First-principles data

compound & space group & system & method & remark & calculated band gap [eV] & experiment \\
\hline
rock-salt CaO & Fm-3m & on the r2SCAN structure & hybrid DFT (HSE06) & - & 5.32 & band gap = 7.03 eV \\
RbCoF3 & Pm-3m & - & r2SCAN0 & - & 6.73 & - \\
monoclinic In2 Li2 Se6 Si1 & No. 9 & - & hybrid DFT (HSE06) & - & 2.50 & band gap = 2.54 eV (powder) \\
orthorhombic Cs2 Ge3 Mg1 Se8 & No. 19 & - & PBE0 & - & 3.34 & band gap = 2.04 eV (orthorhombic) \\
cubic Rb$_2$S & - & - & PBE0 & - & 3.61 & - \\
hexagonal B12 Ga3 I1 K3 S12 Sm1 & No. 182 & r2SCAN-optimized structure & r2SCANh & 4f levels left out & 3.40 & optical gap = 2.35 eV (diffuse reflectance) \\
Li2ZnSnSe4 & Pc & - & r2SCAN, corrected for spin-orbit coupling & - & 1.97 & band gap = 2.0 eV (monoclinic) \\
monoclinic Al1 Ca1 N3 Si1 & No. 9 & r2SCAN-optimized structure & r2SCANh & - & 4.60 & Al1 Ca1 N3 Si1 (alloy, Cmc21): band gap = 5.0 eV \\